Comparing methods with experiment: lattice constant c

scheelite-type AgReO4: measured: 11.81 Å (scheelite type); 11.805 Å (scheelite); 11.801 Å (295 K, neutron powder diffraction); 11.845 Å (powder XRD) | calculated: PBEsol 11.32 Å; PBE 11.59 Å; r2SCAN 11.57 Å
NaAlGe (P4/nmm): measured: 7.415 Å (anti-PbFCl type, single crystal, single-crystal XRD) | calculated: LDA 7.217 Å; HSE06 7.371 Å; PBE 7.444 Å
Rb3CrF7 (P4/mbm): measured: 5.902 Å (K3SiF7 type) | calculated: PBE+U 5.933 Å
LiH3N3C3O3Cl (R3m): measured: 9.448 Å (298 K, diffraction) | calculated: HSE06 10.04 Å
WC-type WN: measured: 2.826 Å (hexagonal, WC type (Bh), possibly oxygen-containing); 2.83 Å (diffraction); 2.832 Å (MoC type, hexagonal) | calculated: PBEsol 2.878 Å; r2SCAN 2.894 Å; PBE 2.907 Å
RbBS2 (R-3c): measured: 8.804 Å (diffraction) | calculated: HSE06 9.16 Å
TmBi2O4Cl (P4/mmm): measured: 8.868 Å (diffraction) | calculated: PBEsol 8.841 Å
NbFeB (P-62m): measured: 3.222 Å (ZrNiAl type (ordered Fe2P), X-ray diffraction) | calculated: PBEsol 3.174 Å; PBE 3.196 Å
rhabdophane-type CePO4: measured: 6.44 Å (hexagonal); 6.45 Å (hexagonal) | calculated: PBEsol 6.377 Å
TmAuGe (P63mc): measured: 7.166 Å (X-ray diffraction); 7.159 Å (single crystal, 295 K, single-crystal X-ray diffraction) | calculated: PBEsol 7.18 Å
ZrI3 (P63/mcm): measured: 6.67 Å (β-TiCl3 type, X-ray diffraction); 6.659 Å (hexagonal) | calculated: r2SCAN+D3(BJ) 6.538 Å
α-CoI2: measured: 6.65 Å; 6.663 Å (CdI2 type); 6.66 Å (CdI2 type (C6)) | calculated: PBE 7.301 Å; HSE06 7.411 Å; LDA 6.039 Å